* vacancy-ordered double perovskite Cl$_{6}$Cs$_{2}$Pt, +1.6% [110] uniaxial strain: PET-MAD-S 1.6 (machine-learned potential) atomic volume 31 A^3/atom [measured: unstrained Cl6Cs2Pt (Fm-3m): volume 29.41 Å³/atom (diffraction)]